DFT results

r2SCAN run on Ni₄Sn(013) surface [#74] finished: γ_surf = 1.77 J m⁻²
r2SCAN run on Pt₃In₄ [#166] finished: V/N = 19.5 Å^3/atom
Meep, on r2SCAN+rVV10 run on Sc₅SbTe₄ [#87], gap: HSE06, wavelength: 277, period: 76, width: 23, height: 114 finished: WGP ER (λ = 277 nm) = 22.9 dB, optical transmission through the wire-grid polarizer (WGP) at 277 nm = 65 %
HSE06 run on cubic spinel CdIn₂O₄ finished: theoretical VBM–CBM gap = 2.53 eV
r2SCAN run on Al₂GeSe [#122] finished: phononic thermal conductivity κph parallel to the crystallographic a axis at 300 K from the BTE at the r2SCAN level = 22.91 W m-1 K-1, lattice thermal conductivity along the b axis at 300 K (BTE, r2SCAN) = 22.91 W m-1 K-1, r2SCAN BTE lattice thermal conductivity along c at 300 K = 21.62 W m-1 K-1, phonon mean free path at 50% cumulative lattice thermal conductivity at 300 K (BTE, r2SCAN) = 226.8 nm, isotopically pure average lattice thermal conductivity at 300 K (r2SCAN, BTE) = 23.91 W m-1 K-1, 4-phonon to total scattering rate ratio for heat-carrying modes (phonon BTE, r2SCAN, 300 K) = 9.3 %
r2SCAN+rVV10 run on rock-salt GaTe finished: V/N = 24.7 Å^3/atom [experiment: GaTe (C2/m): volume 29.94 Å³/atom (diffraction)]
r2SCAN+rVV10 run on Mn₂V₃O₈ [#12] finished: bulk modulus = 160 GPa
Boltzmann equation in the hybrid HSE06 run on ordered In₀.₅Al₀.₅O [#166], temperature: 300 (remark: metallic, and in good metals electrons carry most of the heat; the lattice part leaves out scattering by electrons, so may be too high) finished: average lattice thermal conductivity at 300 K from the Boltzmann transport equation (HSE06) = 35.48 W m-1 K-1, smallest eigenvalue of κ_lat (HSE06, phonon BTE, T = 300 K) = 24.60 W m-1 K-1, max-to-min anisotropy ratio of the phonon thermal conductivity at 300 K from HSE06 BTE calculations = 1.66, average fractional linewidth Γ/ω at T = 300 K from the HSE06 phonon BTE = 1.02 %, κC/(κP + κC) at 300 K (phonon BTE, HSE06) = 0.52 %